{"formula": "CrSnO(BO3)", "sg": "Pnma, #62", "xc": "r2SCAN meta-GGA", "cell volume per atom [Å³ per atom]": 12}
{"formula": "rubidium tin oxide Rb2Sn2O3", "sg": "I213, #199", "xc": "DFT (PBE)", "cell volume per atom [Å³ per atom]": 24, "lab value": "Rb2Sn2O3 (R-3m): volume = 23.07 Å³/atom (diffraction)"}
{"formula": "Fe2NiGa", "sg": "P42/mmc", "xc": "DFT (PBE)", "cell volume per atom [Å³ per atom]": 12, "lab value": "Fe2NiGa (Fm-3m): volume = 12.07 Å³/atom (diffraction)"}
{"formula": "potassium sodium manganese iodide KNaMnI4", "sg": "P-4, #81", "xc": "r2SCAN meta-GGA", "cell volume per atom [Å³ per atom]": 44}
{"formula": "BaIn2Te4", "sg": "Cccm", "xc": "HSEsol", "cell volume per atom [Å³ per atom]": 37}
{"formula": "cobalt iron oxide CoFe3O6", "sg": "P-1, #2", "xc": "HSE06 hybrid DFT", "cell volume per atom [Å³ per atom]": 11}
{"formula": "silver vanadium oxide AgVO3", "sg": "Pnma, #62", "xc": "r²SCAN+U", "cell volume per atom [Å³ per atom]": 14, "lab value": "AgVO3 (C2/c): volume = 14.08 Å³/atom (diffraction)"}
{"formula": "(C2N2)(Cl2)", "sg": "R-3m, #166", "xc": "r²SCAN+D4", "cell volume per atom [Å³ per atom]": 19, "lab value": "(C2N2)(Cl2) (Pmmn): volume = 21.63 Å³/atom (diffraction)"}
{"formula": "Cs3PO3S", "sg": "P213, #198", "xc": "r2SCAN meta-GGA", "cell volume per atom [Å³ per atom]": 25}
{"formula": "scandium tungsten boride Sc2WB6", "sg": "P6/mmm, #191", "xc": "DFT (PBE)", "cell volume per atom [Å³ per atom]": 9}
{"formula": "BiTeBr", "sg": "P3m1, #156", "xc": "r2SCAN meta-GGA", "cell volume per atom [Å³ per atom]": 37}
{"formula": "wurtzite MgSe", "sg": "P63mc", "xc": "r²SCANh", "cell volume per atom [Å³ per atom]": 26}